compound & space group & system & functional & remark & magnetic moment per atom [μB per atom] & experiment \\
\hline
antiperovskite Fe$_3$ZnC & - & - & r²SCAN & - & 1.3 & - \\
orthorhombic MnFeB$_2$ & Pmc2$_1$, no. 26 & - & PBE & - & 0.8 & MnFeB2 (alloy, Pnma): saturation moment per atom = 0.6816 μB (magnetometry) \\
orthorhombic EuCrBC & Pmmn, no. 59 & - & PBE+U & - & 1.8 & - \\
tetragonal CdVO$_3$ & P4mm, no. 99 & keeping the PbVO$_3$ lattice & HSE06 & - & 0.2 & CdVO3 (Pnma): net moment = 0.2 μB/atom (roughly, at 2 K, by SQUID magnetometry, on a polycrystal) \\
cubic Co$_2$Os$_2$O$_7$ & Fd$\bar{3}$m, no. 227 & - & r²SCAN & - & 0.3 & - \\
MoReTe4 & P-6m2 & - & PBE & - & 0.1 & - \\
3C-barium ruthenium trioxide & - & - & r²SCAN & - & 0.5 & saturation moment per atom = 0.16 μB (3C cubic perovskite) \\
rhombohedral MnSe (manganese(II) selenide) & R$\bar{3}$m, no. 166 & ε$_{biax}$ = +2% in the (0001) plane & PBEsol+U & - & 0.0 & - \\
orthorhombic MnSeO$_4$ (manganese(II) selenate) & Cmcm, no. 63 & ferromagnetic & HSE06 & - & 0.8 & - \\
hexagonal ReWS$_4$ & P$\bar{6}$m2, no. 187 & keeping the TaWS$_4$ lattice & LDA & - & 0.1 & - \\
ilmenite-type manganese metastannate & - & ε$_{biax}$ = -1.5% in the (0001) plane & LDA & - & 0.0 & - \\
hexagonal SrMg$_4$Ti & P$\bar{6}$m2, no. 187 & - & r²SCAN & - & 0.3 & - \\
cubic Co$_2$SiO$_4$ (cobalt(II) orthosilicate) & Fd$\bar{3}$m, no. 227 & at 12 gigapascals & LDA & - & 0.9 & - \\
tetragonal SrFe$_2$ZrO$_6$ & P4/mmm, no. 123 & at 16 gigapascals & HSE06 & - & 0.2 & - \\
orthorhombic Ni$_3$Cu & Pmmm, no. 47 & - & AM05 & - & 0.4 & - \\
Gd2CuO4 & I4/mmm & - & SCAN & - & 2.0 & - \\
orthorhombic Ta$_3$VO$_8$ & Immm, no. 71 & at 20 gigapascals & AM05 & - & 0.2 & - \\
orthorhombic W$_2$TiVO$_8$ & Immm, no. 71 & ε$_{biax}$ = -2.4% in the (001) plane & PBE & not the ground state & 0.2 & - \\
trigonal W$_2$TiReS$_8$ & P3m1, no. 156 & uniaxial strain ∥ [11$\bar{2}$0]: +1% & PBEsol & - & 0.0 & - \\
rhombohedral CoGe (cobalt monogermanide) & R$\bar{3}$m, no. 166 & ε$_{biax}$ = -0.5% in the (11$\bar{2}$0) plane & PBE & - & 0.1 & - \\
hexagonal In$_2$VCS & P$\bar{6}$m2, no. 187 & - & PBE & - & 0.1 & - \\
strontium lanthanum ruthenium oxide (Sr2LaRuO6) & R-3, No. 148 & +1.5% biaxial strain in the (11-20) plane & PBE0@PBE & - & 0.3 & - \\
tetragonal SrCaRu$_2$O$_6$ & I$\bar{4}$2m, no. 121 & - & r2SCAN+D3(BJ) & - & 0.4 & - \\
tetragonal MnFeNi$_6$ & P4/mmm, no. 123 & - & WC & - & 1.2 & - \\
hcp cobalt metal & - & - & r²SCAN & - & 1.8 & saturation moment per atom = 1.716 μB (extrapolated to 0 K) \\
MoSn2S6 & C2/m & +2% uniaxial strain along [100], other dimensions held & rev-vdW-DF2 & - & 0.1 & - \\
orthorhombic Rb$_2$CoC$_2$O$_6$ & Fdd2, no. 43 & - & r²SCAN & - & 0.0 & - \\
TiTaO4 & Cmmm & on the lattice of YTaO4 & PBEsol & - & 0.2 & - \\
orthorhombic Cs$_2$MnTe$_2$ & Ibam, no. 72 & uniaxial strain ∥ [010]: -3% & HSE06 & - & 1.0 & - \\
Li4MoFe3P4 & Amm2 & -3% biaxial strain in the (100) plane & revPBE & - & 0.2 & - \\
TaVNb$_2$S$_8$ & - & 2D form, under an in-plane biaxial strain of +1.2% & WC & - & 0.1 & - \\
monoclinic MoTiCr$_2$N$_4$ & P2/m, no. 10 & - & PBE & - & 0.5 & - \\